First-principles data

According to DFT-PBE, MnP-type nickel monosilicide has a volume per atom of 12.2 Å^3/atom. As measured, it has a volume of 12.10 Å³/atom (diffraction).
At the MACE-MPA-0 (machine-learned potential) level, Al2Ti in Cmmm, no. 65 shows a volume per atom of 15.8 Å^3/atom. As measured, it has a volume of 16.09 Å³/atom (diffraction).
At the PET-MAD-S 1.6 (machine-learned potential) level, hexagonal gallium nitride (+1% uniaxial strain along [1-100]) shows a total energy per atom referenced to zero strain of 1.005 meV per atom and an applied uniaxial stress (σ > 0 for tension) of 2.881 GPa.
According to r2SCAN+rVV10, AuTe2I in Pmma (+4.5% shear strain between [010] and [100]) (remark: doubtful) has a density of states within about 0.2 eV of the Fermi energy of 0.103 states/eV per atom.
According to DFT-PBE, SiC (silicon carbide) in P3m1, no. 156 (+0.75% biaxial strain in the (0001) plane) has a volume per atom of 10.6 Å^3/atom. As measured, unstrained SiC (R3m) has a volume of 10.35 Å³/atom (diffraction).
According to DFT-PBEsol, Nb3Ta3CN5 in Cm, no. 8 has a cell parameter a of 12.13 angstrom, a b-axis lattice constant of 2.974 angstrom, a unit-cell edge length c of 7.531 angstrom, a ρ of 11.89 g/cc, a ⟨dNN⟩ of 2.186 angstrom and a conventional unit cell angle β of 111.8 °.
According to DFT-PBE, alpha-pentatantalum trisilicide in I4/mcm, no. 140 (-3% biaxial strain in the (110) plane) has a cell parameter a of 6.530 angstrom, a unit-cell edge length c of 11.57 angstrom, a ρ of 13.33 g/cc, a ⟨dNN⟩ of 2.534 angstrom, a minimum first-shell distance around Ta of 2.522 angstrom and a largest Ta–ligand distance in the first coordination shell of 3.152 angstrom. When unstrained Ta5Si3 (I4/mcm) is measured, a = 6.503, c = 11.849 Å (experimental value quoted from Parthé et al. 1955) and the density is 13.06 g/cm³ (X-ray).
At the DFT-PBE level, rhombohedral BiBa2SbO6 (remark: doubtful: the cell is unstable against strain in DFT) shows a polycrystalline Young's modulus (Hill) of 121.5 GPa.
According to DFT-PBE, ordered W0.5Mo0.5Si2 in P2, no. 3 (-1.6% biaxial strain in the (001) plane) has a calculated band gap Eg of 0.00 eV.
According to hybrid DFT (HSE06), Cr2BiAgO8 in I-4, no. 82 (+5.4% shear strain between [100] and [001]) has a calculated band gap Eg of 2.36 eV.
At the DFT (r2SCAN) level, PtSTe in P-6m2, no. 187 (remark: doubtful: it includes the strain energy of another functional's geometry) shows a ΔEf of 0.06 eV atom⁻¹.
At the DFT (LDA) level, In2PSb in P-4m2 (remark: without LO-TO splitting) shows a maximum zone-center phonon frequency (no LO-TO splitting) of 286 1/cm.